Calculations on cubic Xe (Fm3̄m) with r2SCAN+D3(BJ) yield an average volume per atom of 61 Å³ per atom.
Calculations on Heusler FeCo₂Ga ((001) in-plane biaxial strain of -1.6%) with PBEsol+DMFT yield a largest paramagnetic-state d-shell local moment at long times of 2.558 μB and a maximum instantaneous local moment of a d shell of 2.769 μB.
Calculations on cubic lithium zirconium iridium silicide LiZrIrSi (F4̄3m) with MACE-MPA-0 (machine-learned potential) yield an arithmetic mean of the Voigt and Reuss shear moduli of 80.78 GPa, a modulus of elasticity (Hill average) of 214.3 GPa, a C11 of 279.0 GPa, a C12 of 169.6 GPa, a C44 of 105.0 GPa and a polycrystalline Poisson's ratio ν (Hill average) of 0.327.
With DFT-PBEsol, we obtain for trigonal intermetallic Ir₅Co₇ (P3m1) (remark: not the ground state) a density of states N(E) averaged over approximately E_F ± 0.4 eV of 1.216 states/eV per atom, a spin polarization ratio near the Fermi energy of -3.76 % and a maximum local spin moment of 1.716 μB.
Calculations on tetragonal sodium copper vanadium sulfide NaCu₂VS₄ (P4̄2m) with TM (remark: doubtful) yield a hole effective mass (harmonic mean over directions) of 0.840 m_0.
Calculations on monoclinic C₁₂H₂₈NiP₂Se₄ (P2₁/c) (at 4.5 GPa) with rVV10 (remark: doubtful: the cell isn't fully relaxed) yield an average volume per atom of 9 Å³ per atom. In experiments on C12H28NiP2Se4 (P21/c) at ambient pressure, the volume is 10.85 Å³/atom (100 K, diffraction).
Calculations on tetragonal intermetallic HgAl₈ (I4/mmm) with DFT-r2SCAN yield a calculated electronic band gap of 0.0 eV.
Calculations on orthorhombic SiSe₂ ((001) in-plane biaxial strain of +1.5%) with GLLB-SC yield a calculated minimum vertical band gap of 3.599 eV.
With SevenNet-0 (machine-learned potential), we obtain for monoclinic CaTiGe₂O₇ (C2) an enthalpy of formation of -2.4 eV/atom.
With WC, we obtain for tetragonal rubidium copper cobalt telluride RbCuCoTe₂ (I4̄m2) a magnetization M of 0.5 μB/atom.
Calculations on monoclinic calcium lanthanum yttrium telluride CaLaY₂Te₄ (P2/m) (+0.8% strain applied along the [001] axis) with DFT-r2SCAN yield an average volume per atom of 31 Å³ per atom.
With EAM (force field), we obtain for monoclinic intermetallic CoAg₃Cu₄ (P2/m) a lowest optical phonon frequency at Γ (imaginary shown as negative) of 11.08 1/cm.
Calculations on rhombohedral rubidium nitride RbN₃ (R3̄m) with MACE-MPA-0 (machine-learned potential) (remark: without LO-TO splitting) yield a maximum zone-center phonon frequency (no LO-TO splitting) of 2204 1/cm. Measurements on RbN3 (I4/mcm) find a highest zone-centre phonon of 2008 cm⁻¹ (infrared).
Calculations on Co6Ga2Al (C2/m) with DFT-PBEsol yield a density of states N(E) averaged over approximately E_F ± 0.2 eV of 1.087 states/eV per atom, a spin polarization ratio near the Fermi energy of -64.82 % and a maximum local spin moment of 1.335 μB.
With MACE-MPA-0 (machine-learned potential), we obtain for cubic intermetallic TiCo₄Ir (F4̄3m) an average volume per atom of 12 Å³ per atom.
Calculations on tetragonal Rb₂CuAuCl₂Br₄ (I4/mmm) (at 0.5 GPa) with DFT-PBEsol yield an average volume per atom of 28 Å³ per atom.
Calculations on rhombohedral niobium vanadium ruthenium silicide NbVRu₃Si₂ (R3m) with AM05 (remark: doubtful: it includes the strain energy of another functional's geometry) yield an enthalpy of formation of -0.6 eV/atom.
Calculations on trigonal BaPtTeS₆ (P3̄1m) with DFT-r2SCAN yield an enthalpy of formation of -0.5 eV/atom.
Calculations on rhombohedral lithium rhodium sulfide LiRhS₂ (R3̄m) with DFT-PBEsol yield a hole effective mass (harmonic mean over directions) of 1.464 m_0, an arithmetic mean of the Voigt and Reuss shear moduli of 32.26 GPa, a modulus of elasticity (Hill average) of 84.34 GPa, a C11 of 165.4 GPa and a C12 of 67.07 GPa.
With PBE0, we obtain for rhombohedral yttrium scandium aluminum oxide Y₂ScAlO₆ (R3̄) a calculated minimum vertical band gap of 6.939 eV.
Calculations on rhombohedral potassium sodium strontium chloride KNaSr₂Cl₆ (R3) with DFT-r2SCAN yield an average volume per atom of 31 Å³ per atom.
Calculations on rhombohedral Ge₇SSe₅Te (R3m) with PET-OMAD-S (machine-learned potential) yield a lowest optical phonon frequency at Γ (imaginary shown as negative) of 31.99 1/cm.
With BEEF-vdW, we obtain for tetragonal AgCuHgSnTe₄ (I4̄) (-1.5% strain applied along the [100] axis) an energy relative to the unstrained structure of 0.572 meV atom⁻¹ and a uniaxial stress (tension positive) of -0.337 GPa.
With TPSSh, we obtain for orthorhombic Fe₄Si₃Ge₃ (C222) a calculated electronic band gap of 0.7 eV.
Calculations on tetragonal manganese copper oxide Mn₇CuO₈ (P4/mmm) with DFT-r2SCAN (remark: not the ground state) yield a density of states N(E) averaged over approximately E_F ± 0.4 eV of 0.230 states/eV per atom, a spin polarization ratio near the Fermi energy of 77.28 %, an arithmetic mean of the Voigt and Reuss shear moduli of 47.77 GPa, a modulus of elasticity (Hill average) of 130.6 GPa, a C11 of 230.9 GPa and a C12 of 175.2 GPa.
With r2SCAN+D3(BJ), we obtain for orthorhombic N (Immm) an average volume per atom of 19 Å³ per atom.
With DFT-HSE06, we obtain for Ca4Zn2Al (R-3m) an average volume per atom of 29 Å³ per atom.
With DFT-r2SCAN, we obtain for rhombohedral strontium calcium oxide SrCaO₂ (R3̄m) ((0001) in-plane biaxial strain of -1%) a m_e* of 0.53 m_0.
Calculations on β-InSe with r2SCAN+D3(BJ) yield a lowest optical phonon frequency at Γ (imaginary shown as negative) of 16.83 1/cm.
With PET-OMat-S (machine-learned potential), we obtain for rhombohedral intermetallic Mg₄RhPd₂Ag (R3̄m) ((0001) in-plane biaxial strain of +1%) an average volume per atom of 17 Å³ per atom.
Calculations on ScPt5As (P4/mmm) with DFT-r2SCAN yield an enthalpy of formation of -0.8 eV/atom.
With DFT-HSE06, we obtain for GaB3N3P (Amm2) (remark: doubtful: it includes the strain energy of another functional's geometry) an enthalpy of formation of -0.4 eV/atom.